We ran PBE on orthorhombic Ba4CoPd4Si5 (space group Cmcm, No. 63) and found that its maximum local spin moment is 0.000 Bohr magnetons.
When trigonal Ge7Si (space group P3m1, No. 156) ((0001) plane strained biaxially by +0.5%) is calculated with GFN1-xTB (tight binding), the V/N is 24.2 Å³/atom.
When Hg5S4Se (space group Cm) is calculated with Stillinger-Weber (force field), the polycrystalline shear modulus in the Voigt-Reuss-Hill approximation is 22.99 GPa, the E_Hill is 61.66 GPa, the ν_VRH is 0.341, the longitudinal sound velocity vl (polycrystalline) is 3.492 km/s, the speed of sound (shear waves, polycrystal) is 1.714 km/s and the elastic-constant Debye temperature TD is 194.2 K.
We ran PBEsol on NiAs-type molybdenum mononitride (ε_[0001] = +1.2%, uniaxial) and found that its V/N is 9.8 Å³/atom. Experiment gives unstrained MoN (P63mc) a volume of 10.01 Å³/atom (diffraction).
When NiCuIn (space group P63/mmc) is calculated with r²SCAN (remark: doubtful: it includes the strain energy of another functional's geometry), the E_f is 0.02 eV/atom.
When orthorhombic AlAs3Ga2 (space group Imm2, No. 44) (fixed Ga2AlP3 cell) is calculated with HSE06@PBE, the calculated direct band gap is 2.379 eV.
We ran MACE-MPA-0 (machine-learned potential) on tetragonal AsEuGaRu2 (space group I4mm, No. 107) and found that its V/N is 19.0 Å³/atom.
We ran PBEsol on orthorhombic Mg3O4Zn (space group Cmmm, No. 65) and found that its V/N is 9.4 Å³/atom.
We ran PBE on rhombohedral potassium tetrathioantimonate (K3SbS4) (space group R3c, No. 161) and found that its V/N is 30.7 Å³/atom. Experimentally, K3SbS4 (Cmc21) has a volume of 29.12 Å³/atom (diffraction).
When tetragonal HfO6SnSr2 (space group P4/mbm, No. 127) is calculated with SevenNet-l3i5+D3(BJ) (machine-learned potential), the E_f is -2.92 eV/atom.
When Hg3Se2Te (space group Imm2) is calculated with LDA, the E_f is -0.18 eV/atom.
We ran PBE on cubic NdO3Ru (space group Pm-3m, No. 221) and found that its V/N is 12.4 Å³/atom.
When an isolated sheet of O4TiV (strained +0.8% along both in-plane axes) is calculated with SevenNet-0 (machine-learned potential), the strain-induced change in total energy is 1.504 meV per atom and the average in-plane stress (tensile positive) is 1.149 N/m.
When trigonal LiSbTe2 (space group P-3m1, No. 164) (ε_[0001] = -1%, uniaxial) is calculated with PBEsol (remark: without LO-TO splitting), the ω_max(Γ) is 256 1/cm.
We ran r²SCAN+D3(BJ) on rhombohedral BN2Sb (space group R3, No. 146) and found that its V/N is 15.6 Å³/atom.
When orthorhombic KLaO6Sn2 (space group Amm2, No. 38) is calculated with PBE, the unit-cell parameter a is 8.267 angstrom, the lattice parameter b is 5.795 angstrom, the length of lattice vector c is 5.795 angstrom, the D_calc is 6.118 g/cm^3, the average distance from each atom to its closest neighbor is 2.209 angstrom and the shortest K–X distance (X in the first shell) is 2.896 angstrom.
When trigonal C2Ge5Sn (space group P3m1, No. 156) is calculated with vdW-DF, the V/N is 20.5 Å³/atom.
When SnGe3C4 (space group C2/m) is calculated with r²SCAN, the V/N is 13.4 Å³/atom.
When an isolated sheet of MoSTe (-1% uniaxial strain along the shortest lattice vector) is calculated with PBEsol+D3(BJ) (remark: doubtful), the E_vac − E_VBM is 6.02 eV.
When Ta6Cr3Co3C2 (space group Imm2) is calculated with PBE, the E_f is -0.34 eV/atom.
When Ba3ZrTi2O9 (space group P4/mmm) (+3% shear strain between [110] and [001]) is calculated with PBEsol (remark: doubtful), the reciprocal of the direction-averaged inverse hole effective mass is 1.248 m_e.
When orthorhombic CdMgO4Zn2 (space group Pmm2, No. 25) ((100) plane strained biaxially by -2%) is calculated with LDA, the wavenumber of the lowest-lying optical phonon at the Brillouin zone centre (negative if imaginary) is 69.48 1/cm.
When tetragonal CuORb (space group I4/mmm, No. 139) (starting from the I4/mmm structure) is calculated with MACE-MPA-0 (machine-learned potential), the E_f is -1.05 eV/atom.
We ran r²SCAN on trigonal CdS8Zn7 (space group P3m1, No. 156) (+3.6% [0001]/[1-100] shear strain) (remark: without LO-TO splitting) and found that its ω_max(Γ) is 348 1/cm.